Calculated properties

According to PBEsol, SnGe₂SiO₈ (Cmmm) has an ε_s of 14.7.

According to r²SCAN, a freestanding sheet of ZrSSe has an electron affinity χ of 5.27 eV.

Experimentally, Ca4Sb2O (I4/mmm) has a volume of 25.53 Å³/atom (diffraction). At the PET-OMAD-S (machine-learned potential) level, anti-Ruddlesden-Popper Ca₄Sb₂O shows an atomic volume of 24.8 Å^3/atom.

At the PBE+D3(BJ) level, SnPtTe4 (P2/m) (-2% uniaxial strain along [010]) shows a lattice parameter a of 5.430 angstrom, a b of 4.056 angstrom, a c of 7.298 angstrom, a density of 8.517 g/cm³, a mean NN distance of 2.769 angstrom and a shortest Sn nearest-neighbour distance of 2.960 angstrom.

According to PET-OMAD-S (machine-learned potential), AlB2N3 (R32) has a formation enthalpy of -0.88 eV per atom.

According to PET-OMAD-S (machine-learned potential), cubic cesium tin bromide (-0.5% equibiaxial strain in (110)) has an atomic volume of 37.9 Å^3/atom.

According to PBEsol, Ge6O (P-31m) has a lattice parameter a of 5.433 angstrom, a c of 4.654 angstrom, a density of 6.307 g/cm³, a mean NN distance of 2.304 angstrom, a shortest Ge nearest-neighbour distance of 2.304 angstrom and a maximum distance from Ge to its first-shell neighbors of 2.304 angstrom.

According to SevenNet-l3i5 (machine-learned potential), MnFeCoNi (Pmmm) (remark: doubtful: it relaxed to a cell whose proportions differ from the given one's by over 8%) has a bulk modulus of 186 GPa.

According to PBEsol, YNi₃ (Pm3̄m) has a formation enthalpy of -0.22 eV per atom.

At the HSEsol level, Ba3SrTa2O9 (P-3m1) (+1.6% biaxial strain in the (11-20) plane, other dimensions held) shows a theoretical E_g (direct) of 5.002 eV.

In experiments on ZnS (P63mc), the volume is 19.76 Å³/atom (10-layer polytype, diffraction). According to LDA, 10H-zinc sulfide (initial space group P63mc) has an atomic volume of 18.4 Å^3/atom.

At the HSE06@PBE level, MgCdW₂O₈ (P2) (+3.6% strain along [001], no Poisson relaxation) shows a theoretical bandgap of 4.84 eV.

According to LDA, ZrSn₄S₈Se₂ (P3m1) has a directionally averaged hole effective mass (harmonic mean) of 0.637 m0.

According to PBE, ZrTiGe₂Si₂ (F222) (+1.5% (001) biaxial strain, out-of-plane dimension fixed) has a mean NN distance of 2.671 angstrom, a shortest Si nearest-neighbour distance of 2.660 angstrom and a maximum distance from Si to its first-shell neighbors of 2.990 angstrom.

According to PBE, TiTaRu₄ (F4̄3m) has an atomic volume of 15.4 Å^3/atom.

At the r²SCAN level, K₆NbAsSe₈ (R3) shows a formation enthalpy of -1.15 eV per atom.